[MACE-MPA-0+D3(BJ) (machine-learned potential)] PbTi2SnO6 (P4/mmm): atomic volume = 12.2 Å^3/atom
[GGA-PBE] trigonal Ag₈Cu₇Al (P3m1), -0.75% strain applied along the [11-20] axis: mean transverse strain ε_trans = 0.281 %
[Tersoff (force field)] α-cristobalite SiO2 (P41212), +1% uniaxial strain along [001]: atomic volume = 15.4 Å^3/atom [experimental value: unstrained SiO2 (P41212): volume = 14.27 Å³/atom (diffraction)]
[GGA-PBEsol] monoclinic Ce₃ZrO₈ (C2/c), (010) biaxial strain, ε = +3.6%: maximum first-shell O–neighbour separation r_max = 2.841 Å, ε⊥ (normal to the (010) plane) = -1.652 %
[GGA-PBEsol] cubic perovskite PbHfO₃, optimization started from an orthorhombic Pmmm cell: E − E(Pm-3m) = 0.00 meV/atom
[r²SCAN] PdNb₂S₆, 2D form: workfunction = 5.74 eV
[LDA] monoclinic FeCoNi₂ (Cm), (001) biaxial strain, ε = +2% (remark: doubtful): magnetization M = 1.31 μB per atom
[MACE-MPA-0+D3(BJ) (machine-learned potential)] tetragonal CaAl₂HfO₆ (P4/mmm): single-crystal elastic constant C44 = 127.8 GPa, Poisson's ratio (Voigt–Reuss–Hill average) = 0.241, polycrystalline longitudinal elastic wave velocity vl = 7.652 km s⁻¹, transverse elastic wave velocity in the polycrystal = 4.468 km s⁻¹, elastic-constant Debye temperature TD = 690.2 K